formula, symmetry, case, theory, remark, result, expt.
ordered In₀.₇₅Al₀.₂₅N, No. 38, -, DD-RSH-CAM, -, calculated largest Eg near the Fermi energy 1.274 eV; calculated gap between the highest occupied and lowest unoccupied levels 1.274 eV, -
cubic Y2O3, Ia-3, "Pb substituting for Y (site 1 of 2), 1 in 16", DFT-PBEsol, -, calculated largest Eg near the Fermi energy 2.769 eV; calculated gap between the highest occupied and lowest unoccupied levels 0.098 eV, "undoped Y2O3 (cubic, Ia-3): band gap 5.6 eV"
In₄Al₃P₆As, No. 1, "neutral arsenic-on-phosphorus antisite defect (site 3 of 6), 28-atom cell", TM, -, calculated largest Eg near the Fermi energy 1.291 eV; calculated gap between the highest occupied and lowest unoccupied levels 1.291 eV, -
SrLaPSe, No. 160, "neutral strontium-on-lanthanum antisite defect, 28-atom cell", DFT (r2SCAN), -, calculated largest Eg near the Fermi energy 1.311 eV; calculated gap between the highest occupied and lowest unoccupied levels 0.000 eV, -
FrY₂F₇ (francium yttrium fluoride), No. 65, -, DD-RSH-CAM, -, calculated largest Eg near the Fermi energy 11.99 eV; calculated gap between the highest occupied and lowest unoccupied levels 11.99 eV, -
Ga₂Ti₂O₇ (gallium titanium oxide), No. 14, "cadmium dopant on a gallium site, 1 in 8", hybrid DFT (HSE06), -, calculated largest Eg near the Fermi energy 2.592 eV; calculated gap between the highest occupied and lowest unoccupied levels 2.225 eV; net spin magnetization integrated over the cell 1 μ_B; maximum spin magnetic moment on a single atom 0.752 μ_B, -
Li-Zr-Pd-Al compound LiZrPdAl, No. 216, -, hybrid DFT (HSE06), -, calculated largest Eg near the Fermi energy 1.101 eV; calculated gap between the highest occupied and lowest unoccupied levels 1.101 eV, -
SnGeSSe3, P3m1, -, HSE06+D3(BJ), -, calculated largest Eg near the Fermi energy 0.656 eV; calculated gap between the highest occupied and lowest unoccupied levels 0.656 eV, -
Sn₂TiO₄ (tin titanium oxide), No. 135, -, hybrid DFT (HSE06), -, calculated largest Eg near the Fermi energy 1.970 eV; calculated gap between the highest occupied and lowest unoccupied levels 1.970 eV, "band gap 1.5 eV (powder, surface photovoltage spectroscopy)"
Ba2SiSe4, Ama2, "B substituting for Si, 1 in 4", PBEsol0, -, calculated largest Eg near the Fermi energy 2.495 eV; net spin magnetization integrated over the cell 1 μ_B; maximum spin magnetic moment on a single atom 0.205 μ_B, -
Zn₂SiF₈, No. 12, -, DD-RSH-CAM, -, calculated largest Eg near the Fermi energy 11.68 eV; calculated gap between the highest occupied and lowest unoccupied levels 11.68 eV, -
Ba₃Cr₂S₆ (barium chromium sulfide), No. 167, "arsenic dopant on a sulfur site, 1 in 24", DFT (r2SCAN), not the ground state, calculated largest Eg near the Fermi energy 0.724 eV; calculated gap between the highest occupied and lowest unoccupied levels 0.724 eV, -
SiWO₅, No. 15, "indium dopant on a silicon site, 1 in 4", RS-DDH, "doubtful: the k-mesh, or the interpolation on it, may be too coarse", calculated largest Eg near the Fermi energy 3.463 eV; calculated gap between the highest occupied and lowest unoccupied levels 0.000 eV, -
ordered Mg₀.₂₅Zn₀.₇₅S₀.₂₅Te₀.₇₅, No. 6, "phosphorus dopant on a tellurium site (next to 2 Mg and 2 Zn), 1 in 12", hybrid DFT (HSE06), "doubtful: the k-mesh, or the interpolation on it, may be too coarse", calculated largest Eg near the Fermi energy 1.438 eV, -
HfNb₃O₆ (hafnium niobium oxide), No. 148, "arsenic dopant on an oxygen site (3-fold site), 1 in 24", DFT (r2SCAN), -, calculated largest Eg near the Fermi energy 0.732 eV; calculated gap between the highest occupied and lowest unoccupied levels 0.297 eV, -
chalcopyrite CuGaS₂, -, "selenium dopant on a sulfur site, 1 in 16", DFT (r2SCAN), -, calculated largest Eg near the Fermi energy 1.212 eV; calculated gap between the highest occupied and lowest unoccupied levels 1.212 eV, undoped CuGaS2 (I-42d): band gap 2.33 eV
beta-Sr₂SiO₄, -, "beryllium dopant on a silicon site, 1 in 4", hybrid DFT (HSE06), -, calculated largest Eg near the Fermi energy 3.497 eV; calculated gap between the highest occupied and lowest unoccupied levels 2.563 eV; net spin magnetization integrated over the cell 2 μ_B; maximum spin magnetic moment on a single atom 0.613 μ_B, -
hexagonal Ga₂S₃, -, "sodium dopant on a gallium site (site 2 of 2), 1 in 12", DFT (r2SCAN), -, calculated largest Eg near the Fermi energy 2.173 eV; calculated gap between the highest occupied and lowest unoccupied levels 2.173 eV, undoped Ga2S3 (Cc): band gap 2.8 eV
CdZn₅SeTe₅, No. 156, -, r²SCAN50, -, calculated largest Eg near the Fermi energy 4.251 eV; calculated gap between the highest occupied and lowest unoccupied levels 4.251 eV, -
rock-salt GaN, No. 225, "aluminum dopant on a gallium site, 6.25% Al", PBEsol+D3(BJ), -, calculated largest Eg near the Fermi energy 0.704 eV; calculated gap between the highest occupied and lowest unoccupied levels 0.704 eV, undoped GaN (P63mc): band gap 3.42 eV (direct)
Ag2HPO4, P3112, "Cd substituting for Ag (5-fold site), 1 in 6", MVS, -, calculated largest Eg near the Fermi energy 1.210 eV; calculated gap between the highest occupied and lowest unoccupied levels 0.000 eV, -
stibnite Sb₂S₃, -, "nickel dopant on an antimony site (5-fold site), 1 in 16", DD-r²SCANH, -, calculated largest Eg near the Fermi energy 0.601 eV; calculated gap between the highest occupied and lowest unoccupied levels 0.601 eV; net spin magnetization integrated over the cell 1 μ_B; maximum spin magnetic moment on a single atom 0.802 μ_B, "undoped Sb2S3 (orthorhombic, Pnma): band gap 1.72 eV (298 K, direct)"
Rb₂AsH, No. 63, -, DD-RSH-CAM, -, calculated largest Eg near the Fermi energy 2.562 eV; calculated gap between the highest occupied and lowest unoccupied levels 2.562 eV, -
delafossite CuInO2, R-3m, "Ag substituting for In, 1 in 7", MGGAC, -, calculated largest Eg near the Fermi energy 0.679 eV; calculated gap between the highest occupied and lowest unoccupied levels 0.038 eV, -
α-Cu3V2O8, P-1, -, HISS, -, calculated largest Eg near the Fermi energy 3.686 eV; calculated gap between the highest occupied and lowest unoccupied levels 3.686 eV; maximum spin magnetic moment on a single atom 0.797 μ_B, "band gap 2.18 eV (powder, diffuse reflectance)"
CsC2N2I3, Pmmn, "O substituting for N, 1 in 8", DD-RSH-CAM, doubtful, calculated largest Eg near the Fermi energy 3.021 eV, -
MgCd₃Hg₂S₆ (magnesium cadmium mercury sulfide), No. 8, -, HISS, -, calculated largest Eg near the Fermi energy 2.050 eV; calculated gap between the highest occupied and lowest unoccupied levels 2.050 eV, -
Al₄NP₂As, No. 25, -, DD-r²SCANH, -, calculated largest Eg near the Fermi energy 1.743 eV; calculated gap between the highest occupied and lowest unoccupied levels 1.743 eV, -
CuPbF₆ (copper lead fluoride), No. 2, -, MS0, -, calculated largest Eg near the Fermi energy 0.694 eV; calculated gap between the highest occupied and lowest unoccupied levels 0.694 eV, -
In₄Ga₂PAs₅, No. 1, "neutral missing indium atom (site 2 of 4), 36-atom cell", hybrid DFT (HSE06), -, calculated largest Eg near the Fermi energy 0.504 eV; calculated gap between the highest occupied and lowest unoccupied levels 0.000 eV, -
Cd2Hg3Te5, Cm, "neutral Cd vacancy, 30-atom cell", r²SCAN+rVV10, -, calculated largest Eg near the Fermi energy 0.349 eV; calculated gap between the highest occupied and lowest unoccupied levels 0.000 eV, -
Pb4Sn3S6Se, Cm, -, HSEsol+SOC, -, calculated largest Eg near the Fermi energy 0.312 eV; calculated gap between the highest occupied and lowest unoccupied levels 0.312 eV, -